According to our DFT code (PBEsol), Ru: the Ru(0001) surface with 1 F and 2 Ru added, structure 11f79f has an energy from the start of -0.54 eV.
According to r²SCAN+rVV10, the (10-13) facet of BaCuAu [P6_3/mmc, hexagonal] has a surface energy of 0.8 J/m².
At the r²SCAN level, La2ZnO3S [R3m, rhombohedral] shows an energy of formation of -2.9 eV per atom.
According to r²SCAN+rVV10, AgSbTe2 [P4/mmm, tetragonal] has a volume of 28 Å³ per atom. Measurements on AgSbTe2 (P4/mmm) find a volume of 27.91 Å³/atom (293 K, diffraction).
According to r²SCAN, AcThB2C2 [C2/m, monoclinic] has a volume of 17 Å³ per atom.
According to r²SCAN, La2OsSiAs [C2/m, monoclinic] has an energy of formation of -1.0 eV per atom.
At the r²SCAN level, CeCuAs2 [P4/nmm, tetragonal] shows a density of 7.38 g/cm³, an energy above competing phases of -36 meV/atom, a cohesive energy of 4.36 eV/atom and a states at Fermi level of 0.81 per eV per atom.
According to vdW-DF-cx, HfSnO3 [R-3, rhombohedral] has a net moment of 0.0 μB per atom.
At the PBE level, NaYTa2N4 [P2/m, monoclinic] shows a density of 9.22 g/cm³, an energy above competing phases of 20 meV/atom, a cohesive energy of 6.48 eV/atom and a states at Fermi level of 0.26 per eV per atom.
According to VASP (PBEsol), Cu2O:Na ([Na] = 10^18.5 cm⁻³, growth temperature 1100 °C, anion share 1) has an acceptor level of 0.145 eV.
According to HSE (33% exact exchange) defect energies in mass action, CdTe:P ([P] = 10^16.8 cm⁻³, growth temperature 410 °C, anion share 0.42) has a log10 of the holes per cm³ of 16.77, a log10 of the solubility per cm³ of 15.93 and a supersaturation of 0.235 eV.
At the r²SCAN level, InP: InP with 1 Mg, 1 P and 1 Zn added, and 2 In removed, in charge state −1, structure f054fe shows an energy from the start of -2.33 eV.
At the VASP (PBEsol with hybrid band edges) level, sodium-doped SnSe containing 40 mol% SnS, with a dopant concentration of 10^20.3 cm⁻³, grown at 600 °C and anion share 0.9 shows a log10 of the holes per cm³ of 20.30, an acceptor level of 0.00154 eV, a log10 of the solubility per cm³ of 20.29 and a supersaturation of 0.00489 eV.
According to r²SCAN+rVV10, Sr2O(O2) [C2/m] has a net moment of 0.0 μB per atom.
At the r²SCAN level, the (0001) facet of K2Pd3As [R-3m, rhombohedral] shows a surface energy of 0.5 J/m².
According to r²SCAN, YAgTe2 [P2_12_12_1, orthorhombic] has a density of 6.24 g/cm³, an energy above competing phases of 13 meV/atom and a cohesive energy of 3.97 eV/atom. Experimentally, YAgTe2 (trigonal, CuScS2 type, P3m1) has a density of 6.6 g/cm³ (X-ray).